At the DFT (LDA) level, Al2As3Ga (space group Cmcm) (under 8 GPa) shows a calculated Eg of 0.00 eV.

According to DFT-PBEsol, AlInO3 (space group R3) has a calculated Eg of 2.37 eV.

At the DFT (LDA) level, Se6Te2V3Zr (space group Pm) (in the unit cell of Hf3ZrSe6Te2) shows a calculated Eg of 0.00 eV.

At the non-SCC DFTB+LJ (tight binding) level, 3R-MoS2 shows a calculated Eg of 1.79 eV.

At the HSE06@PBE level, zinc blende CdTe (space group F-43m) (under uniaxial strain of -3% in the [111] direction) shows a calculated Eg of 1.16 eV. Experiment gives unstrained CdTe (cubic, F-43m) a band gap of 1.45 eV.

At the hybrid DFT (HSE06) level, GaInN2 (space group P3m1) (in the unit cell of InAlN2) shows a calculated Eg of 1.46 eV. When In0.5Ga0.5N (alloy, wurtzite, P63mc) is measured, the band gap is 1.75 eV (film, 295 K, optical absorption).

At the hybrid DFT (HSE06) level, Ca3ZnO4 (space group Pm-3m) shows a calculated Eg of 2.20 eV.

According to DFT-PBE, Pb3ZrTi2O9 (space group Pm) has a calculated Eg of 2.04 eV.

At the HSE06@PBE level, C2SiSn (space group P-4m2) shows a calculated Eg of 1.90 eV.

According to HSE06@PBE, GaAlO3 (space group R3c) has a calculated Eg of 6.00 eV. As measured, GaAlO3 (alloy, R-3c) has a band gap of 6.45 eV (film, XPS energy-loss onset).

According to revPBE, Hg2Mg2Se3Te (space group Cm) has a calculated Eg of 0.46 eV.

According to HSE06@PBE, alpha-cristobalite GeO2 (space group P41212) (biaxially strained by -1.6% in the (110) plane) has a calculated Eg of 5.29 eV. Experiment gives unstrained GeO2 (rutile, P42/mnm) a band gap of 4.68 eV.

At the DFT (r2SCAN) level, GeMoSi (space group P4mm) shows a calculated Eg of 0.00 eV.

According to hybrid DFT (HSE06), HfTiSe4 (space group Pc) (on the lattice of HfTiS4) (remark: doubtful: the step to a band edge, which was taken from another method's bands, may not hold here) has a calculated Eg of 0.62 eV.

At the DFT-PBE level, CsI6RbSn2 (space group P4/mmm) shows a calculated Eg of 0.46 eV. When Cs0.5Rb0.5SnI3 (alloy, Pnma) is measured, the band gap is 1.5 eV (film, photoluminescence peak).

According to rev-vdW-DF2, Ge2Sc2Te5 (space group P-3m1) has a calculated Eg of 0.64 eV.

According to optB88-vdW, GaIn3Se2Te2 (space group P3m1) (biaxially strained by +0.5% in the (0001) plane) (remark: doubtful: the gap is so narrow that the bands may be crossed or inverted) has a calculated Eg of 0.05 eV.

According to DFT-PBE, MgO4Zn3 (space group Cm) (biaxially strained by +4.5% in the (001) plane) has a calculated Eg of 1.00 eV. When MgO4Zn3 (alloy, P63mc) is measured, the band gap is 3.83 eV (film, optical absorption).

At the DFT-PBE level, TaMoCN (space group P3m1) (+3.6% shear strain between [0001] and [1-100]) shows a calculated Eg of 0.00 eV.

At the DFT-PBE level, InGaAl2N4 (space group Pmm2) shows a calculated Eg of 1.81 eV.

At the DFT-PBEsol level, CHf4N3 (space group R-3m) (under uniaxial strain of +2% in the [0001] direction) shows a calculated Eg of 0.00 eV.

According to HSE06@PBE, rock salt HNa (+1% (001) biaxial strain, out-of-plane dimension fixed) has a calculated Eg of 4.80 eV.

According to DFT-PBE, AlEuP2Zn (space group P21/m) (ε = +2.25% along [010], all other strain components zero) has a calculated Eg of 0.00 eV.

At the GW (G₀W₀@PBE) level, O3W (space group P4/nmm) (-3% (001) biaxial strain, out-of-plane dimension fixed) shows a calculated Eg of 1.25 eV. Experiment gives unstrained O3W (phase not stated) a band gap of 2.7 eV (indirect, approximate).